silver copper vanadium selenide (AgCu2VSe4) [P-42m], neutral Vac_Ag center, 32-atom supercell, referenced to the pure elements; optB88-vdW (remark: doubtful: it includes the strain energy of another functional's geometry); defect formation enthalpy ΔHf: 0.35 eV
In6P2As3Sb [P1], neutral V_In center (site 3 of 6), 24-atom supercell; DFT-r2SCAN; mean radial shift ⟨Δr⟩ of the defect's first neighbours (negative if inward): -0.648 Å; greatest distance moved by any host atom: 2.418 Å
intermetallic CoCu4Al5 [C2/m], (100) facet, t_film = 5.0 Å; DFT-PBEsol; workfunction: 4.02 eV
Pd2Cu2InSn [I4mm]; SevenNet-0 (machine-learned potential); bulk modulus B0: 103 GPa
intermetallic SrMg8Ir4 [I4/mmm], neutral V_Ir center, 52-atom supercell; DFT-r2SCAN (remark: doubtful: the cell's symmetry or starting geometry may have kept it from a lower structure); density of states N(E) averaged over approximately EF ± 0.4 eV: 0.612 states/eV per atom
In2Al5P2As5 [Cm], Hg_In center (next to 4 As), 1-in-6 replacement; BEEF-vdW; computed max. energy gap near EF: 0.807 eV; computed energy gap between occupied and unoccupied states: 0.000 eV
francium arsenide (Fr3As) [P6_3/mmc], (0001) facet, t_film = 5.7 Å; DFT-r2SCAN; mean nearest-neighbour (NN) spacing: 3.935 Å; slab thickness between the outermost nuclei: 4.123 Å; shortest interatomic distance: 3.748 Å
barium iron tantalum oxide (Ba3FeTa2O9) [P-3m1]; DFT-r2SCAN; lattice parameter a: 5.775 Å; c: 7.117 Å
copper germanide [Pm-3m]; DFT-PBEsol; mean atomic volume: 12.2 Å3/atom
hafnium ditelluride [R-3m], freestanding sheet, 2L; GAM; density of states N(E) averaged over approximately EF ± 0.2 eV: 0.260 states/eV per atom
niobium platinum germanide (NbPtGe) [P2_1/m], neutral V_Nb center (next to 5 Ge and 5 Pt), 36-atom supercell, referenced to the pure elements; DFT-PBEsol; defect formation enthalpy ΔHf: 0.69 eV
intermetallic Ta2Co [I4/mcm], Pd_Co center, 1-in-8 replacement; DFT-r2SCAN; lattice parameter a: 6.126 Å; c: 4.973 Å; ⟨d⟩ from the doped site to its 10 NNs: 2.652 Å; ΔV_atom/V_atom: 1.701 %
intermetallic Sr3YZn4 [P4/mmm], (110) facet, t_film = 13.2 Å; DFT-PBEsol; surface energy γ: 0.72 J m⁻²
barium strontium niobium oxide (Ba3SrNb2O9) [P-3m1], Lu_Ba center (12-fold site), 1-in-9 replacement; r2SCAN+D3(BJ)-ATM; computed max. energy gap near EF: 3.236 eV; computed energy gap between occupied and unoccupied states: 0.000 eV
SrFeO2Cl [C2/m]; r2SCAN+rVV10 (remark: not the ground state); computed energy band gap: 0.82 eV
intermetallic IrAl2 [P-62m], (10-10) facet, t_film = 12.3 Å; r2SCAN+SOC; workfunction: 4.72 eV
intermetallic Sr2MgPt4Ga3 [P-4m2], neutral Pt_Ga center (8-fold site), 40-atom supercell; WC; density of states N(E) averaged over approximately EF ± 0.4 eV: 0.449 states/eV per atom
intermetallic AuSn [Pnma], (100) facet, t_film = 8.7 Å; DFT-HSE06 (remark: doubtful: it includes the strain energy of another functional's geometry); surface energy γ: 0.62 J m⁻²
ZrPtZn2 [F-43m], (110) surface, 6.7 Å film; DFT-HSE06; density of states N(E) averaged over approximately EF ± 0.2 eV: 0.575 states/eV per atom
beryllium zinc oxide (BeZn3O4) [Pmn2_1], In_Zn center (site 1 of 2), 1-in-12 replacement; DFT-PBEsol; ΔE_sub: 1.27 eV
ordered HfSe1.5Te0.5 [C2/m], neutral V_Se center (site 2 of 3), 24-atom supercell; HSE06+D3(BJ); density of states N(E) averaged over approximately EF ± 0.4 eV: 0.211 states/eV per atom
RbSnCl3 [Amm2], (010) surface, 19.0 Å film; DFT-PBEsol (remark: doubtful: the cells may differ in a second way, such as a distortion that only some of them made, so their differences needn't come from the stated change); surface energy γ: 0.03 J m⁻²
CdZnSSe [P-4m2], P substituting for S, 1 in 8; DFT-HSE06; computed max. energy gap near EF: 1.818 eV; computed energy gap between occupied and unoccupied states: 0.000 eV; vs experiment: Cd0.5Zn0.5S0.5Se0.5 (wurtzite, P63mc): band gap 2.43 eV (film, 300 K, optical transmission)
TlCl [Fm-3m]; DFT-HSE06; computed smallest direct gap: 3.328 eV; vs experiment: TlCl (Pm-3m): smallest direct gap 3.42 eV
Ir2Pt6GeSi7 [Pm], neutral Pt vacancy (site 3 of 6), 32-atom cell; DFT-PBEsol; density of states N(E) averaged over approximately EF ± 0.4 eV: 0.206 states/eV per atom
lutetium pyrogermanate [C2/m], neutral V_Lu center, 33-atom supercell, referenced to the pure elements; r2SCAN-L (remark: doubtful: it includes the strain energy of another functional's geometry); defect formation enthalpy ΔHf: 14.82 eV
intermetallic CrRh4 [I4/m]; SevenNet-l3i5 (machine-learned potential); formation energy: -0.09 eV/atom
intermetallic FeCo2Ni2 [R3m]; MACE-MPA-0 (machine-learned potential); formation energy: 0.03 eV/atom
intermetallic CuZnBi [F-43m], (110) facet, t_film = 6.6 Å; DFT-PBEsol; surface energy γ: 0.62 J m⁻²
intermetallic MnPt2Zn8 [Immm], (001) facet, t_film = 10.5 Å; SOGGA (remark: not the ground state; doubtful: it includes the strain energy of another functional's geometry); surface energy γ: 1.78 J m⁻²
VNi5 [Cmmm], neutral Ni vacancy (site 2 of 3), 36-atom cell; SCAN+rVV10; density of states N(E) averaged over approximately EF ± 0.4 eV: 1.061 states/eV per atom
intermetallic ZrIrGa5 [P4/mmm], neutral V_Ir center, 28-atom supercell; optB88-vdW; density of states N(E) averaged over approximately EF ± 0.4 eV: 0.370 states/eV per atom